Computed values

Y6WO12 [#148], (11-20) plane strained biaxially by -3% by DFT (PBEsol) -> volume per atom 13 Å3/atom; vs observed: unstrained Y6WO12 (R-3): volume 13.45 Å³/atom (diffraction)
Sn2CdS2Se [#156] by rev-vdW-DF2 -> volume per atom 25 Å3/atom